Calculated properties

We ran PBE0 on rock salt BaS and found that its computed largest gap near EF is 3.896 eV and its computed E_LUMO − E_HOMO is 3.896 eV. When it is measured, the band gap is 4.0 eV.
When cubic ThPdSn in #216 is calculated with TPSS, the computed largest gap near EF is 0.253 eV and the computed E_LUMO − E_HOMO is 0.253 eV.
We ran HSE06@PBE on trigonal Cd3S2Se in #156 and found that its computed largest gap near EF is 1.476 eV and its computed E_LUMO − E_HOMO is 1.476 eV.
We ran DFT-PBEsol on P incorporated on the Se sublattice in tetragonal ordered CdS0.5Se0.5 in #115 (1 in 8) and found that its computed largest gap near EF is 0.615 eV and its computed E_LUMO − E_HOMO is 0.000 eV.
We ran DFT-PBEsol on a neutral vacancy on the O sublattice (next to 1 Sn) in tetragonal Ba3ZrSnO7 in #107 (24-atom cell) and found that its computed largest gap near EF is 1.099 eV and its computed E_LUMO − E_HOMO is 1.099 eV.
We ran PBEsol0 on a neutral vacancy on the Ti sublattice in orthorhombic Ba4Ti2PtO10 in #64 (34-atom cell) (remark: doubtful: the k-mesh, or the interpolation on it, may be too coarse) and found that its computed largest gap near EF is 1.750 eV, its computed E_LUMO − E_HOMO is 0.000 eV, its net μ_spin per cell is 2 μ_B and its maximum atom-resolved spin moment is 0.867 μ_B.
When monoclinic Hg2ZnTe3 in #5 is calculated with DFT-PBEsol, the computed largest gap near EF is 0.491 eV and the computed E_LUMO − E_HOMO is 0.491 eV.
We ran DFT-r2SCAN on GeSi3 in P3m1 and found that its computed largest gap near EF is 0.590 eV and its computed E_LUMO − E_HOMO is 0.590 eV.
When P incorporated on the S sublattice (site 3 of 6) in trigonal Cd5ZnS6 in #156 (1 in 18) is calculated with DFT-r2SCAN, the computed largest gap near EF is 1.389 eV and the computed E_LUMO − E_HOMO is 0.000 eV.
When hexagonal GaBNP in #187 is calculated with HSE06@PBE, the computed largest gap near EF is 0.636 eV and the computed E_LUMO − E_HOMO is 0.636 eV.
When Se incorporated on the S sublattice in cubic K2S in #225 (1 in 8) is calculated with LAK, the computed largest gap near EF is 2.623 eV and the computed E_LUMO − E_HOMO is 2.623 eV.
When orthorhombic SiO2 in #46 is calculated with DFT (LDA), the computed largest gap near EF is 7.388 eV and the computed E_LUMO − E_HOMO is 7.388 eV. Experimentally, SiO2 (amorphous, fused silica) has a band gap of 8.9 eV.
When Mg incorporated on the Ga sublattice in tetragonal Ga2AlP3 in #119 (25% Mg) is calculated with DFT-r2SCAN, the computed largest gap near EF is 1.823 eV and the computed E_LUMO − E_HOMO is 0.000 eV.
We ran DFT-r2SCAN on a neutral vacancy on the O sublattice (site 1 of 5) in rhombohedral ordered Mg0.2Zn0.8O in #160 (30-atom cell) and found that its computed largest gap near EF is 1.255 eV and its computed E_LUMO − E_HOMO is 1.255 eV. As measured, Mg0.2Zn0.8O (wurtzite, P63mc) has a band gap of 3.58 eV (film, 300 K, UV-Vis transmittance and reflectance).
When Cu2CdO4 in I41/amd is calculated with PBE+D3(BJ), the computed largest gap near EF is 0.564 eV and the computed E_LUMO − E_HOMO is 0.564 eV.
We ran r2SCAN+D3(BJ) on I incorporated on the Se sublattice (site 3 of 4) in trigonal Bi5SbSe4Te5 in #156 (8.33% I) and found that its computed largest gap near EF is 0.403 eV and its computed E_LUMO − E_HOMO is 0.000 eV.
We ran PBE+D3 on neutral Ge on the Si site (site 2 of 2) in monoclinic ordered Ge0.25Si0.75O2 in #5 (24-atom cell) and found that its computed largest gap near EF is 4.628 eV and its computed E_LUMO − E_HOMO is 4.628 eV.
When a neutral Mg-on-Zn antisite in Mg3ZnS3O in Amm2 (32-atom cell) is calculated with LAK, the computed largest gap near EF is 3.209 eV and the computed E_LUMO − E_HOMO is 3.209 eV.
When tetragonal ordered Zr0.5Hf0.5O2 in #115 is calculated with DFT-PBEsol, the computed largest gap near EF is 4.223 eV and the computed E_LUMO − E_HOMO is 4.223 eV.
We ran DFT-PBE on monoclinic Mn2SnMoO7 in #8 and found that its computed largest gap near EF is 0.521 eV and its computed E_LUMO − E_HOMO is 0.521 eV.
When Zn incorporated on the Li sublattice in orthorhombic LiAg3O2 in #72 (1 in 4) is calculated with AM05, the computed largest gap near EF is 0.363 eV and the computed E_LUMO − E_HOMO is 0.000 eV.
We ran HSE06+D3(BJ) on beta-Si3N4 in P63/m and found that its computed largest gap near EF is 5.745 eV and its computed E_LUMO − E_HOMO is 5.745 eV. When Si3N4 (amorphous) is measured, the band gap is 5.0 eV (298 K).
We ran WC on a neutral Ga vacancy (3-fold site) in Ga3AsN2 in Cmc21 (36-atom cell) and found that its computed largest gap near EF is 0.612 eV and its computed E_LUMO − E_HOMO is 0.141 eV.
When Sn incorporated on the In sublattice in monoclinic In2Al2S5O in #5 (25% Sn) is calculated with DFT (LDA), the computed largest gap near EF is 0.390 eV and the computed E_LUMO − E_HOMO is 0.000 eV.